{"formula": "orthorhombic Sr2Si", "expt.": "formation enthalpy -119.1 kJ/mol (powder, 298 K, Knudsen effusion mass spectrometry and weight loss)", "xc": "PET-OMAD-S (machine-learned potential)", "enthalpy of formation [eV atom⁻¹]": -0.40}
{"formula": "In3GaTe4", "sg": "I-42m", "case": "(100) surface, 4.1 Å film", "xc": "r2SCAN meta-GGA", "remark": "doubtful: it includes the strain energy of another functional's geometry", "γ_surf [J m-2]": 0.18}
{"formula": "orthorhombic Te6O11Br2", "sg": "No. 63", "xc": "MACE-MPA-0+D3(BJ) (machine-learned potential)", "enthalpy of formation [eV atom⁻¹]": -1.20}
{"formula": "trigonal MgZn2Te3", "sg": "No. 156", "xc": "GGA-PBE", "volume [Å3/atom]": 31.1}